* BaHfTe3(102) surface (Pnma): DFT (r2SCAN) surface energy 0.35 J/m²
* Sr3Ir2O8 (P-62c): DFT (r2SCAN) volume 14.2 Å³ per atom
* KFePtO4 (Pnma): r2SCAN+U bulk modulus 58 GPa
* BeGa4S7 (C2): DFT (r2SCAN) volume 20.3 Å³ per atom
* CrOs3B8 (P6_3/mmc): DFT (r2SCAN) volume 8.7 Å³ per atom
* Rb6CaO4 (P63mc), temperature: 300: Boltzmann equation in PET-MAD, on a structure that the potential relaxed and DFT didn't share of the lattice thermal conductivity that is tunnelling between modes at 300 K by the Boltzmann equation in a learned potential 30.89 %, share of the heat-carrying phonons' scattering that is by four-phonon collisions at 300 K by the Boltzmann equation in a learned potential 17.7 %, free path beyond which half of the heat is carried at 300 K by the Boltzmann equation in a learned potential 13.2 nm, lattice thermal conductivity along a at 300 K by the Boltzmann equation in a learned potential 0.82 W/(m K), lattice thermal conductivity along b at 300 K by the Boltzmann equation in a learned potential 0.82 W/(m K), lattice thermal conductivity along c at 300 K by the Boltzmann equation in a learned potential 0.95 W/(m K)
* 2H-AlN: r2SCAN, at 0 K, by one route spontaneous polarisation 134.7 μC/cm² [lab value: spontaneous polarisation 5.5 μC/cm² (wurtzite, along c, magnitude, from stacking fault potential, uncertainty 0.032, electron holography)]
* AgTe (Fm-3m): r2SCAN+rVV10 spin polarisation of the current, negative for the minority spin 0.00 %, root-mean-square Fermi velocity 9.81 10⁵ m/s, lowest plasma frequency of any direction 7.26 eV, resistivity times mean free path 9.3 10⁻¹⁶ Ω m², resistivity times mean free path, along the best axis 9.3 10⁻¹⁶ Ω m², resistivity times mean free path, along the worst axis 9.3 10⁻¹⁶ Ω m²
* HfVO3 (Pna21): Boltzmann equation in r2SCAN+U share of the lattice thermal conductivity that is tunnelling between modes at 300 K by the Boltzmann equation in r2SCAN+U 3.00 %, mean width of the phonons, as a share of their frequency, at 300 K by the Boltzmann equation in r2SCAN+U 1.40 %
* InGaO3 (R-3), temperature: 300, bands: hse06, carriers: electrons, doping: 19: perturbation theory (r2SCAN) electronic permittivity, as AMSET was given it 4.3
* Sb2Te (P-3m1), (10-13) surface: r2SCAN+rVV10 work function 4.33 eV
* TiTa3Te3I5 (R3m): r2SCAN+rVV10 net magnetic moment 0.00 μB per atom
* Pd3SnO8 (P21/c): Boltzmann equation in r2SCAN ratio of the best direction's lattice thermal conductivity to the worst's at 300 K by the Boltzmann equation in r2SCAN 1.32, lattice thermal conductivity in its worst direction at 300 K by the Boltzmann equation in r2SCAN 26.76 W/(m K), mean width of the phonons, as a share of their frequency, at 300 K by the Boltzmann equation in r2SCAN 0.48 %, mean lattice thermal conductivity at 300 K by the Boltzmann equation in r2SCAN 30.03 W/(m K)
* Al8C5S2 (P-3m1): hybrid DFT (HSE06) computed band gap 2.15 eV
* rock-salt CoO (Fm-3m): a learned potential, quasi-harmonic to first order, on a structure that the potential relaxed and DFT didn't mean linear thermal expansion at 300 K by a learned potential 10.0 10⁻⁶/K, mean linear thermal expansion from 300 to 1000 K by a learned potential 11.4 10⁻⁶/K, mean Grüneisen parameter at 300 K by a learned potential 1.55, thermal pressure coefficient at 300 K by a learned potential 5.63 MPa/K, thermal expansion along a at 300 K by a learned potential 10.0 10⁻⁶/K, thermal expansion along b at 300 K by a learned potential 10.0 10⁻⁶/K [lab value: linear thermal expansion coefficient 15 10⁻⁶/K (mean), Grüneisen parameter 2.195 (rock salt, single crystal, 300 K, resonance)]
* ZnSnP2 (Pna2_1), temperature: 300: DFT (r2SCAN) lattice thermal conductivity along c at 300 K by the Boltzmann equation in r2SCAN 35.93 W/(m K), rise in the lattice thermal conductivity in r2SCAN at 300 K with one isotope of each element 12.3 % [lab value: ZnSnP2 (I-42d): thermal conductivity 4.2 W/(m K) (polycrystal, 300 K, flash thermal diffusivity)]